We ran GGA-PBEsol on a Sn-on-Al substitution (site 2 of 2) in GaAl2N3 in P3m1, No. 156 (1 out of 8) and found that its substitution energy is 4.97 eV.
We ran PBE+D3(BJ) on a freestanding sheet of NbWS2Se2 in Cm, No. 8 (1-layer slab) and found that its energy of formation is -0.76 eV/atom.
We ran GGA-PBEsol on a neutral Al-on-As antisite defect (next to 3 In and 3 Sc) in ScInAlAs3 in P3m1, No. 156 (24 atoms/cell) and found that its mean outward shift of the defect site's first shell of neighbours is 0.090 Å and its largest shift of a host atom is 0.099 Å.
When the CoV2Se4 (010) surface in C2/m, No. 12 (slab thickness = 6.7 Å) is calculated with GGA-PBEsol, the work function is 4.90 eV.
We ran LDA on a freestanding sheet of MnBiSbTe4 in R3m, No. 160 (2L) and found that its calculated band gap is 0.38 eV.
When a freestanding sheet of ZnGeBr6 in R3, No. 146 (1-layer slab) is calculated with LDA, the electron affinity is 5.76 eV.
When a sheet of NbWS4 in Pm (1 layer) is calculated with r²SCAN, the density of states within about 0.2 eV of the Fermi level is 0.442 states/eV per atom.
As measured, CdTe (F-43m) has an ionisation energy of 5.8 eV. We ran optB88-vdW on the hexagonal cadmium(II) telluride (11-20) surface (slab thickness = 9.2 Å) and found that its ionization energy is 5.58 eV.
In the lab, bulk SnO (P4/nmm) shows a smallest direct gap of 2.5 eV. When a freestanding sheet of tin(II) oxide in Pmn2_1, No. 31 (4L) is calculated with LDA, the calculated smallest direct gap is 1.918 eV.
When the GeSiCSn (11-20) surface in R3m, No. 160 (slab thickness = 7.4 Å) is calculated with optB86b-vdW, the ionization energy is 4.64 eV.
When a vanadium-on-Ti substitution (site 2 of 3) in Ti4Nb3Al9 in P4/mmm, No. 123 (1 out of 8) is calculated with PET-OMat-S (machine-learned potential), the substitution energy is 0.50 eV.
In the lab, Sn (Fd-3m) shows a volume of 34.19 Å³/atom (diffraction). When α-elemental tin is calculated with PET-MAD-S 1.6 (machine-learned potential), the volume is 35.6 Å³/atom.
When an Au-on-Mn substitution in MnHfO3 in R3c, No. 161 (1 out of 8) is calculated with r2SCAN+rVV10 (remark: doubtful: it includes the strain energy of another functional's geometry), the substitution energy is 4.74 eV.
In the lab, Mg3P2 (Ia-3) shows a formation enthalpy of -464.6 kJ/mol (298 K, relative to white phosphorus). We ran PET-OMAD-S (machine-learned potential) on trimagnesium diphosphide in P-3m1, No. 164 and found that its energy of formation is -0.64 eV/atom.
When SnSiC2 in I-42d, No. 122 is calculated with GGA-PBE, the lowest optical phonon at the zone centre (negative if imaginary) is 165.5 cm⁻¹.
Measurements on the (110) surface of ZnSe (F-43m) find an ionisation energy of 6.82 eV ((110) face, photothreshold). We ran revPBE+D3(BJ) on the (110) surface of zinc-blende ZnSe in F-43m (6.0 Å film) and found that its ionization energy is 5.54 eV.
We ran PBE+D3 on a (0001) slab of trigermanium tetranitride (with a thickness of about 8 Å) and found that its ionization energy is 5.77 eV.
We ran PET-MAD-S 1.6 (machine-learned potential) on Mg3ZnO4 in Pm-3m, No. 221 and found that its volume is 9.4 Å³/atom.
We ran GGA-PBEsol on In4SbAs3 in P-43m (remark: doubtful: it includes the strain energy of another functional's geometry) and found that its energy of mixing from InSb and InAs in the F-43m structure is 17.28 meV/atom.
We ran SevenNet-0+D3(BJ) (machine-learned potential) on Sb substituting for Si in SiC in I-4m2 (under +0.5% of biaxial strain in the (001) plane, 1 in 16) and found that its substitution energy is 3.15 eV.
When the (100) surface of Cu3Al in Pmmn (4.2 Å film) is calculated with LDA, the density of states within about 0.2 eV of the Fermi level is 0.405 states/eV per atom.
In experiments on GeTe (R3m), the electron affinity is 4.2 eV (2e+20 carriers per cm³, from Al-Al2O3-GeTe junction, tunnelling). We ran GGA-PBE on the (11-20) surface of alpha-GeTe in R3m (16.9 Å film) and found that its electron affinity is 4.09 eV.
When InGaPAs in Cm is calculated with GGA-PBEsol, the shortest distance between two atoms is 2.365 Å.
We ran GGA-PBE on HfTi3Si2Ge2 in Fmmm (remark: doubtful: the cell and its end members may not have kept one structure) and found that its energy of mixing from Ti2SiGe and Hf2SiGe in the Pmmm structure is 15.75 meV/atom.